Task: estimate the DFT (r2SCAN) result for SrSc₃Zn₂ in P4/mmm.
Answer: cell volume per atom 24.1 Å3/atom

Q: What does MACE-MPA-0 (machine-learned potential) give for AuGeAs₂ in C2/m?
A: The cell volume per atom is 21.0 Å3/atom.

Task: estimate the DFT-PBEsol result for PbTe₂ in Pnnm.
Answer: cell volume per atom 37.7 Å3/atom

Q: What does MACE-MPA-0+D3(BJ) (machine-learned potential) give for InGa₃Te₃S in P3m1 (at 1.5 GPa)?
A: The cell volume per atom is 27.7 Å3/atom.

Experiment gives unstrained LiNbO3 (R-3) a volume of 11.26 Å³/atom (diffraction).
Task: estimate the hybrid DFT (HSE06) result for ilmenite lithium niobate (+2% biaxial strain in the (11-20) plane).
Answer: cell volume per atom 11.5 Å3/atom

Task: estimate the DFT (r2SCAN) result for Y₃AlO in Pm3̄m.
Answer: cell volume per atom 21.0 Å3/atom

Q: What does DFT (r2SCAN) give for TiSi₄C₅ in P3m1?
A: The cell volume per atom is 10.9 Å3/atom.

Task: estimate the DFT (r2SCAN) result for Rh3Ir in Pm-3m (-1.5% uniaxial strain along [001]).
Answer: cell volume per atom 13.7 Å3/atom

Q: What does hybrid DFT (HSE06) give for Pb₂Sn₂Se₃Te in Cm?
A: The cell volume per atom is 29.9 Å3/atom.

As measured, unstrained BaAu2O4 (I41/a) has a volume of 15.14 Å³/atom (diffraction).
Q: What does WC give for BaAu₂O₄ in I4₁/a (+2.4% uniaxial strain along [001])?
A: The cell volume per atom is 15.2 Å3/atom.

Task: estimate the PBEsol+D3(BJ) result for Ag₂ZnCl₄ in I4̄.
Answer: cell volume per atom 22.5 Å3/atom

Q: What does r2SCAN+rVV10 give for TiPtS2Se2 in P-3m1?
A: The cell volume per atom is 20.5 Å3/atom.